First-principles data

With BEEF-vdW, we obtain for Ru$_{4}$TiGe$_{3}$ (#139) an electronic density of states near the Fermi level (within about 0.2 eV) of 0.140 states/eV per atom.
Calculations on substitutional lead on the aluminum site ($\mathrm{Pb_{Al}}$) (site 3 of 7) in Al$_{7}$P$_{2}$AsSb$_{4}$ (#160) (site fraction 1/28) with DFT-r2SCAN yield a unit-cell parameter a of 4.183 angstrom, a c lattice constant of 72.34 angstrom, a mean distance between the dopant and its 4 nearest neighbours of 2.887 angstrom and a relative change in volume per atom of 1.123 %.
With DFT-r2SCAN, we obtain for the Cd$_{2}$Cu$_{9}$Ca (100) surface (#127) (film thickness 8.3 Å) an electronic density of states near the Fermi level (within about 0.2 eV) of 0.336 states/eV per atom.
Calculations on substitutional silicon on the aluminum site ($\mathrm{Si_{Al}}$) in AlRhRuTi (#216) (site fraction 1/8) with DFT-r2SCAN yield an electronic density of states near the Fermi level (within about 0.4 eV) of 0.349 states/eV per atom.
With DFT-PBEsol, we obtain for the neutral antimony vacancy ($\mathrm{V_{Sb}}$) in Y$_{5}$Sb$_{3}$ (#193) (periodic cell with 32 atoms) an electronic density of states near the Fermi level (within about 0.4 eV) of 0.872 states/eV per atom.
With r2SCAN+D3(BJ), we obtain for substitutional carbon on the nitrogen site ($\mathrm{C_{N}}$) in ordered ZnGe$_{0.5}$Si$_{0.5}$N$_{2}$ (#121) (site fraction 1/16) (remark: doubtful) a theoretical largest E$_{g}$ near the Fermi energy of 0.847 eV.
With evGW@r2SCAN, we obtain for ilmenite SnZnO$_{3}$ a theoretical largest E$_{g}$ near the Fermi energy of 3.892 eV and a theoretical energy gap between occupied and unoccupied states of 3.892 eV. As measured, SnZnO3 (R-3) has an optical gap of 3.7 eV (at an unstated temperature, by optical absorption).
Calculations on the CuPd$_{3}$Fe (100) surface (#63) (film thickness 3.9 Å) with HISS yield a theoretical band gap of 0.0 eV.
With DFT-HSE06, we obtain for the (001) surface of cotunnite-type MnF2 (Pnma) (3.4 Å film) (remark: not the ground state) a theoretical band gap of 4.8 eV. Experimentally, bulk MnF2 (rutile, P42/mnm) has a band gap of 9.0 eV.
With rMS-RPBEl, we obtain for neutral magnesium on the aluminum site ($\mathrm{Mg_{Al}}$) in AlMg$_{2}$Ca$_{3}$ (#10) (48 atoms per supercell, pure elements as reference) (remark: doubtful: it includes the strain energy of another functional's geometry) a defect formation enthalpy ΔH$_{f}$ of 0.2 eV.
Calculations on substitutional sodium on the calcium site ($\mathrm{Na_{Ca}}$) in Al$_{2}$LaCaSi$_{2}$ (#164) (site fraction 1/4) with DFT-r2SCAN yield a unit-cell parameter a of 4.203 angstrom, a c lattice constant of 8.974 angstrom, a mean distance between the dopant and its 12 nearest neighbours of 3.287 angstrom and a relative change in volume per atom of 0.658 %.
With DFT-HSE06, we obtain for the (001) surface of HfB (Cmcm) (11.2 Å film) a theoretical band gap of 0.0 eV. Measurements on bulk HfB (cubic, Fm-3m) find a band gap of 0 eV (a metal, no gap).
Calculations on the ordered Hf$_{0.5}$Ti$_{1.5}$BiP (11$\bar{2}$0) surface (#156) (film thickness 5.5 Å) with r2SCAN+D3(BJ)+SOC (remark: doubtful: it includes the strain energy of another functional's geometry) yield an E$_{surf}$ of 1.7 J/m2.
Calculations on the neutral carbon vacancy ($\mathrm{V_{C}}$) in Ge$_{3}$Si$_{2}$C (#156) (24 atoms per supercell, pure elements as reference) with DFT (LDA) (remark: doubtful: it includes the strain energy of another functional's geometry) yield a defect formation enthalpy ΔH$_{f}$ of -2.2 eV.
With SOGGA, we obtain for the (010) surface of WRh2 (Pnma) (6.5 Å film) (remark: doubtful: it includes the strain energy of another functional's geometry) an E$_{surf}$ of 3.1 J/m2.
Calculations on a neutral H interstitial in PbP2O6 (P21/c) (72-atom cell, from the pure elements) with r2SCAN+rVV10 yield a defect formation enthalpy ΔH$_{f}$ of 2.5 eV.
Calculations on Sr substituting for K in KAuH3 (I4/mmm) (1 in 8) with DFT-r2SCAN yield a unit-cell parameter a of 5.773 angstrom, a c lattice constant of 8.360 angstrom, a mean distance between the dopant and its 12 nearest neighbours of 2.794 angstrom and a relative change in volume per atom of -2.753 %.
Calculations on the Mo$_{3}$Ta (100) surface (#12) (film thickness 4.7 Å) with DFT-HSE06 yield an electronic density of states near the Fermi level (within about 0.2 eV) of 0.852 states/eV per atom.
Calculations on ordered Mg$_{0.75}$Hg$_{0.25}$S (#31) with DFT (LDA) yield a theoretical largest E$_{g}$ near the Fermi energy of 1.912 eV and a theoretical energy gap between occupied and unoccupied states of 1.912 eV.
With r2SCAN+SOC, we obtain for substitutional sulfur on the oxygen site ($\mathrm{S_{O}}$) in RuNbK$_{2}$O$_{6}$ (#225) (site fraction 1/24) an electronic density of states near the Fermi level (within about 0.4 eV) of 0.470 states/eV per atom.
With PET-OMat-S (machine-learned potential), we obtain for ordered Cs$_{0.2}$Rb$_{0.8}$Br (#139) a lowest q = 0 optical phonon frequency ν$_{opt}$ (minus sign if imaginary) of 18.39 1/cm.
With DFT-HSE06, we obtain for Al$_{3}$Co$_{2}$ (#139) a net magnetic moment μ of 0.2 μB per atom.
Calculations on substitutional vanadium on the manganese site in B2 PdMn (#221) (site fraction 1/16) with DFT-r2SCAN (remark: not the ground state; doubtful: the run may have ended in a false, metastable or unconverged electronic or spin state) yield a unit-cell parameter a of 3.113 angstrom, a mean distance between the dopant and its 8 nearest neighbours of 2.696 angstrom and a relative change in volume per atom of 0.127 %.
Calculations on the (001) surface of BeP2 (P21/c) (6.9 Å film) with DFT-PBEsol yield an E$_{vac}$ − E$_{CBM}$ of 4.0 eV.